DFT results

| formula | symmetry | case | functional | remark | result | observed |
|---|---|---|---|---|---|---|
| fcc Ti | - | - | DFT-PBEsol | - | c44 60.56 GPa; polycrystalline Poisson's ratio ν (Hill average) 0.353; aggregate compressional wave velocity V_P 5.923 km/s; polycrystalline shear wave velocity 2.825 km/s; Debye temperature from elastic constants 370.5 K | Ti (P63/mmc): longitudinal speed of sound 6.1 km/s (isotropic), transverse speed of sound 3.12 km/s, Debye temperature 420 K (compiled low-temperature limit); Ti (hcp, P63/mmc): Poisson's ratio 0.321 |
| HfCuIn | P-62m, no. 189 | - | DFT-r2SCAN | - | volume per atom 18.0 Å^3/atom | - |
| W2S3Te | - | ultrathin sheet | HSEsol | doubtful | electron affinity 4.06 eV | - |
| Ge7Se6Te | C2/m, no. 12 | - | DFT-r2SCAN | - | volume per atom 22.8 Å^3/atom | - |